Calculated properties

With LAK, we obtain for TiSi2-type Al<sub>2</sub>Ru (+0.75% uniaxial strain along [010]) a volume of 14.1 Å³ per atom.
Calculations on B2 CuPd with DFT-PBEsol yield a volume of 13.0 Å³ per atom. In the lab, it shows a volume of 13.34 Å³/atom (diffraction).
Calculations on AlBNP (P3m1) (at 10 GPa) with PET-MAD-S 1.6+D3(BJ) (machine-learned potential) yield a volume of 10.7 Å³ per atom.
With DFT (LDA), we obtain for TiRh2Al (Fm-3m) a volume of 13.5 Å³ per atom.
Calculations on BiSbSTe<sub>2</sub> (Cm, monoclinic) (+2% uniaxial strain along [010]) with r2SCAN+D3(BJ) yield a volume of 31.1 Å³ per atom.
With MACE-MPA-0 (machine-learned potential), we obtain for Pd2NiSn4 (R-3m) a volume of 21.1 Å³ per atom.
Calculations on Cu<sub>2</sub>SrO<sub>2</sub> (I4<sub>1</sub>/amd, tetragonal) (+1.5% biaxial strain in the (001) plane) with rigid-ion Morse (force field) (remark: doubtful: it relaxed to a cell whose proportions differ from the given one's by over 8%) yield a volume of 14.0 Å³ per atom.
Calculations on TaMnIrRh (Pmmm) with HSEsol (remark: doubtful: it relaxed to a cell whose proportions differ from the given one's by over 8%) yield a volume of 14.6 Å³ per atom.
With GFN1-xTB (tight binding), we obtain for AlAs (-2% biaxial strain in the (111) plane) a volume of 21.1 Å³ per atom. Experiment gives unstrained AlAs (F-43m) a volume of 22.67 Å³/atom (diffraction).
With r2SCANh, we obtain for PbZr<sub>3</sub>Ba<sub>4</sub>O<sub>12</sub> (Im-3m, cubic) (+1.6% uniaxial strain along [111]) a volume of 15.0 Å³ per atom.
With DFT-r2SCAN, we obtain for ZnRb<sub>4</sub>As<sub>2</sub> (R-3m, rhombohedral) a volume of 41.0 Å³ per atom.
Calculations on ordered Ga<sub>0.25</sub>Al<sub>0.75</sub>N (C2/m, monoclinic) (-2% biaxial strain in the (001) plane) with OFR2 yield a volume of 8.3 Å³ per atom.
With r2SCAN+D4, we obtain for Bi<sub>2</sub>Mg<sub>2</sub>S<sub>4</sub>BrCl (Cm, monoclinic) a volume of 23.1 Å³ per atom.
Calculations on Hf3NbC4 (Pmmm) with DFT-r2SCAN yield a volume of 12.1 Å³ per atom.
Calculations on AlInSc<sub>2</sub>N<sub>4</sub> (C2/m, monoclinic) (-2.4% uniaxial strain along [100]) with DFT-r2SCAN yield a volume of 10.8 Å³ per atom.
Calculations on Hf8Ir2AgAu (I4/mmm) with DFT-HSE06 yield a volume of 19.7 Å³ per atom.